Simulation summary

HSE06@PBE predicts that RbLaSn2O6 in P4/mmm, #123 has a calculated smallest valence-to-conduction band gap at the same k-point of 3.510 eV.
r2SCAN meta-GGA gives ZrSiC2 in R3m (+0.75% uniaxial strain along [0001]) a calculated smallest valence-to-conduction band gap at the same k-point of 1.273 eV.
HSE06@PBE predicts that WMo3Te8 in P-6m2, #187 (+3% uniaxial strain along [0001]) has a calculated smallest valence-to-conduction band gap at the same k-point of 1.513 eV.
HSE06@PBE gives SbGaS3 in R3c, #161 (at 0.5 GPa) a calculated smallest valence-to-conduction band gap at the same k-point of 1.293 eV.
GW (G₀W₀@PBE) predicts that rutile titanium dioxide in P4_2/mnm, #136 (-3% biaxial strain in the (110) plane) has a calculated smallest valence-to-conduction band gap at the same k-point of 3.451 eV. As measured, unstrained TiO2 (rutile, P42/mnm) has a smallest direct gap of 3.2 eV.
HSE06 hybrid DFT predicts that a two-dimensional structure of CdP2SnS6 has a calculated smallest valence-to-conduction band gap at the same k-point of 3.017 eV.
DFT (PBE) gives W2MoS5Se in Cm, #8 a calculated smallest valence-to-conduction band gap at the same k-point of 1.446 eV.
HSE06@PBE gives Ca3PH3 in Pm-3m, #221 (on the lattice of Ca3PF3) a calculated smallest valence-to-conduction band gap at the same k-point of 3.909 eV.
LAK gives Pb5CdTe6 in C2/m, #12 a calculated smallest valence-to-conduction band gap at the same k-point of 1.350 eV.
PW91 predicts that BaCaZr2O6 in Pmm2, #25 has a calculated smallest valence-to-conduction band gap at the same k-point of 3.577 eV.
rev-vdW-DF2 gives niobium oxytrichloride in P4_2/mnm, #136 a calculated smallest valence-to-conduction band gap at the same k-point of 2.464 eV.
DFT-LDA predicts that Ga2AlPAs2 in P3m1, #156 has a calculated smallest valence-to-conduction band gap at the same k-point of 0.856 eV.
revTPSS gives In5Cl9 in R-3c, #167 (at 6 GPa) a calculated smallest valence-to-conduction band gap at the same k-point of 2.143 eV.
HSE06@PBE predicts that SnSi5C6 in Cm, #8 (+1.5% uniaxial strain along [001]) has a calculated smallest valence-to-conduction band gap at the same k-point of 3.322 eV.
DFT (PBEsol) gives ZnCdGaAl3O8 in R3m, #160 (+1.5% biaxial strain in the (0001) plane, other dimensions held) a calculated smallest valence-to-conduction band gap at the same k-point of 2.706 eV.
rSCAN gives sulfur in P3_121, #152 (remark: doubtful: it relaxed to a cell whose proportions differ from the given one's by over 8%) a calculated smallest valence-to-conduction band gap at the same k-point of 2.567 eV.
DFT (PBE) gives IGZO in R3m, #160 (+0.8% biaxial strain in the (0001) plane) a calculated smallest valence-to-conduction band gap at the same k-point of 1.076 eV. Measurements on unstrained InGaZnO4 (R-3m) find a band gap of 3.27 eV (powder, optical gap).
HSE06@PBE predicts that wurtzite zinc selenide in P6_3mc, #186 (+1.5% biaxial strain in the (0001) plane, other dimensions held) has a calculated smallest valence-to-conduction band gap at the same k-point of 2.299 eV. As measured, unstrained ZnSe (wurtzite, P63mc) has a band gap of 2.8 eV.
DFT (PBEsol) gives bromargyrite (silver bromide) a calculated smallest valence-to-conduction band gap at the same k-point of 2.568 eV. Experiment gives AgBr (phase not stated) a smallest direct gap of 4.44 eV (4.2 K, exciton peak plus binding energy, optical absorption).
DFT-LDA gives InGaAlP3 in Imm2, #44 a calculated smallest valence-to-conduction band gap at the same k-point of 1.166 eV.
HSE06@PBE gives InGa3Se4 in Cm, #8 (+0.75% uniaxial strain along [100]) a calculated smallest valence-to-conduction band gap at the same k-point of 1.282 eV.
rev-vdW-DF2 gives h-BN in P63/mmc (+2% biaxial strain in the (0001) plane) a calculated smallest valence-to-conduction band gap at the same k-point of 3.367 eV. In the lab, BN (hexagonal (layered), P63/mmc) shows a smallest direct gap of 6.42 eV (film, 300 K, photocurrent excitation spectroscopy).
r2SCAN meta-GGA gives matlockite-type SrFBr a calculated smallest valence-to-conduction band gap at the same k-point of 5.835 eV.
HSE06@PBE gives Mg2STe in P3m1, #156 a calculated smallest valence-to-conduction band gap at the same k-point of 2.159 eV.